Simulation summary

LDA+U predicts that monoclinic C12H24MnN6O2S4 (#14) has a net magnetic moment μ of 0.1 μB/atom.

DFT-PBEsol gives monoclinic Fe4PtMn3 (#12) (remark: doubtful) a net magnetic moment μ of 0.2 μB/atom.

DFT-PBEsol predicts that Zr3CrSe6 (R-3) has a net magnetic moment μ of 0.3 μB/atom.

Measurements on unstrained UMn2Ge2 (I4/mmm) find a saturation moment per atom of 1.23 μB (single crystal, pulsed-field magnetisation along the easy c axis). HISS predicts that tetragonal UMn2Ge2 (#139) (+3.6% biaxial strain parallel to (001), zero out-of-plane strain) has a net magnetic moment μ of 2.3 μB/atom.

r2SCAN+rVV10 gives monoclinic MnTaSe3 (#11) (at a pressure of 1 GPa) a net magnetic moment μ of 0.0 μB/atom.

WC gives tetragonal FePt6Zn (#123) a net magnetic moment μ of 0.5 μB/atom.

As measured, Fe0.5Ni0.5 (alloy, Fm-3m) at ambient pressure has a saturation moment per atom of 1.56 μB (single crystal, 300 K, disordered, volume magnetization). DFT (LDA) gives L10 FeNi (P4/mmm) (at 2 GPa) a net magnetic moment μ of 1.6 μB/atom.

DFT-PBEsol predicts that tetragonal Ni4Cu5 (#139) has a net magnetic moment μ of 0.1 μB/atom.

r2SCAN+rVV10 gives orthorhombic Fe3Ni (#65) a net magnetic moment μ of 2.2 μB/atom.

DFT (LDA) gives orthorhombic Ir3Fe3Cu2 (#65) a net magnetic moment μ of 1.1 μB/atom.

DFT-PBEsol predicts that rhombohedral La2Fe17 (#166) (ε_biax = -2% in the (0001) plane) has a net magnetic moment μ of 1.6 μB/atom.

As measured, Fe2O3 (α (hematite), R-3c) at ambient pressure has a saturation moment per atom of 0.002 μB (in a saturating field, along perpendicular to [111], weak ferromagnetic moment of canted antiferromagnet). HLE17 gives α-diiron trioxide (#167) (at a pressure of 5 GPa) (remark: doubtful: the result may owe much to the strain of another method's geometry) a net magnetic moment μ of 2.0 μB/atom.

DFT-PBEsol gives tetragonal CrPd3 (#139) (at a pressure of 2.5 GPa) a net magnetic moment μ of 0.6 μB/atom.

DFT-PBEsol gives rhombohedral W2VCr2N5 (#160) (remark: doubtful) a net magnetic moment μ of 0.4 μB/atom.

vdW-DF2 gives tetragonal Ti3Cr2C2N3 (#107) a net magnetic moment μ of 0.5 μB/atom.

hybrid DFT (HSE06) gives monoclinic LaV2O6 (#12) a net magnetic moment μ of 0.1 μB/atom.